Simulation summary

| Formula | Space group | System | Method | Remark | Result | experiment |
|---|---|---|---|---|---|---|
| BaCaRu2O6 | Pmn21 | at 5 GPa | r²SCAN | - | density of states within about 0.4 eV of the Fermi level 0.796 states/eV per atom | - |
| TaTe2 | R-3m | - | r2SCAN+D3(BJ) | - | volume 27 Å³/atom | TaTe2 (C2/m): volume = 26.32 Å³/atom (diffraction) |
| Sc2FeVO6 | R3 | - | r²SCAN | - | formation energy -2.9 eV/atom | - |
| PuCo2Si2 | Fmmm | +0.75% uniaxial strain along [100] | r²SCAN | - | density of states within about 0.4 eV of the Fermi level 0.740 states/eV per atom; spin polarisation near the Fermi level -3.85 %; largest spin moment on one atom 4.914 μB | - |
| Heusler NbCo2Al | Fm-3m | at 4 GPa | GGA-PBEsol | doubtful | spin polarisation near the Fermi level 31.86 % | - |
| La2ScAlO6 | C2/m | - | WC | - | formation energy -3.6 eV/atom | - |
| SrZn5 | F-43m | - | HISS | - | density of states within about 0.2 eV of the Fermi level 0.351 states/eV per atom | - |
| CrAl | P4/nmm | - | GGA-PBEsol | - | volume 13 Å³/atom | - |